Simulation summary

1. orthorhombic CaGeO3 perovskite: vdW-DF-cx computed least direct gap 2.45 eV
2. triclinic Fe2B2O5 (P-1): HSE volume 10.1 Å³ per atom
3. trigonal SrBi2O6 (P-31m): PBE0 volume 15.9 Å³ per atom [measured: volume = 15.77 Å³/atom (diffraction)]
4. ThSi2-type BaGe2 (I4_1/amd): PBE+D3 volume 27.5 Å³ per atom [measured: volume = 27.93 Å³/atom (diffraction)]